| Compound | Symmetry | Case | Method | Remark | Result | measured |
|---|---|---|---|---|---|---|
| (010)-oriented hafnium silicate surface | Cmmm, No. 65 | 13.0 Å thick | DFT (PBE) | - | electron affinity 5.87 eV | - |
| tungstenite (tungsten disulfide) | P6$_{3}$/mmc, No. 194 | F$_\text{S}$ center, (0001)-oriented, in-plane biaxial strain of +2.4%, 1 of 16 sites doped | r2SCAN+rVV10 | doubtful: it includes the strain energy of another functional's geometry | substitution energy 0.35 eV | - |
| Ni$_{3}$CoHf$_{2}$Si$_{4}$ | C222, No. 21 | - | r2SCAN+rVV10 | - | magnetic moment 0.14 μB/atom | - |
| AuCuSn2 | Pnnm | - | DFT-LDA | - | lattice constant a 5.187 Å; lattice constant b 7.211 Å; lattice constant c 4.271 Å; density 10.35 g/cm³; mean distance to the nearest neighbour 2.648 Å; shortest distance between two atoms 2.593 Å | - |
| NbVO$_{4}$ | P2$_{1}$/c, No. 14 | - | WC | - | density of states within about 0.4 eV of the Fermi level 0.424 states/eV per atom; spin polarisation near the Fermi level 73.78 %; largest spin moment on one atom 1.604 μB | - |
| YSbI$_{6}$ | R3, No. 146 | free-standing 2D crystal, number of layers: 2 | DFT-LDA | - | electron affinity 3.83 eV | - |
| TiAlO₃ | #161 | (112̄0) surface, 9.8 Å film | DFT-LDA | - | magnetic moment 0.20 μB/atom | - |
| (110)-oriented Ga$_{2}$RuLi surface | Fm$\bar{3}$m, No. 225 | 8.6 Å thick | DFT (PBE) | - | mean distance to the nearest neighbour 2.576 Å; distance between the film's outermost nuclei 6.729 Å; shortest distance between two atoms 2.527 Å | - |
| magnesium thioaluminate | R$\bar{3}$m, No. 166 | free-standing 2D crystal, number of layers: 2 | PBE+D3(BJ) | - | electron affinity 3.24 eV | - |
| CsCl-type CuY | - | - | DFT-LDA | doubtful: it includes the strain energy of another functional's geometry | formation energy -0.23 eV/atom | formation enthalpy = -39 kJ/mol, or -0.2 eV/atom |
| MnP-type NiSi | Pnma | - | SevenNet-l3i5 (machine-learned potential) | - | volume 12.2 Å³/atom | volume = 12.09 Å³/atom (diffraction) |
| (100)-oriented MoSi2-type CuHf$_{2}$ surface | - | 6.3 Å thick | DFT (r2SCAN) | doubtful: it includes the strain energy of another functional's geometry | surface energy 2.24 J/m2 | - |
| InBP$_{2}$ | P3m1, No. 156 | Zn$_\text{In}$ center, on 1 of 9 sublattice sites | DFT (r2SCAN) | - | lattice constant a 3.602 Å; lattice constant c 6.296 Å; mean distance from the doped site to its 4 nearest neighbours 2.307 Å; change in volume per atom -2.478 % | - |
| MoZr$_{3}$C$_{4}$ | R$\bar{3}$m, No. 166 | Mo$_\text{Zr}^{×}$ center (site 1 of 2), pure-element reservoirs, 32-atom supercell | DFT-LDA | doubtful: it includes the strain energy of another functional's geometry | formation energy 2.29 eV | - |
| (110)-oriented zinc blende ZnTe surface | - | 10.9 Å thick | DFT (PBEsol) | - | calculated band gap 1.56 eV | bulk ZnTe (F-43m): band gap = 2.26 eV (bulk) |
| GaInO$_{3}$ | R32, No. 155 | Vac$_\text{Ga}^{×}$ center, supercell size: 40 atoms | DFT (PBE) | - | calculated widest gap near the Fermi level 1.627 eV; calculated gap between filled and empty levels 0.000 eV | undoped GaInO3 (β-Ga2O3 type, C2/m): band gap = 3.3 eV (approximate) |